Simulation summary

With PBEsol, we obtain for AlNiReLu (space group F-43m, cubic) (+3.6% equibiaxial strain in (001), other strain components zero) a DOS within ~0.2 eV of EF of 0.863 states/eV per atom, a strain energy Es of 37.06 meV per atom and an average in-plane stress (σxx + σyy)/2 (tensile > 0) of 9.932 GPa. Calculations on CaZn2P2 (space group P-3m1) (+2% biaxial strain in the (0001) plane) with PBEsol yield a cell volume per atom of 19 Å^3/atom. Experiment gives unstrained CaZn2P2 (P-3m1) a volume of 19.31 Å³/atom (diffraction).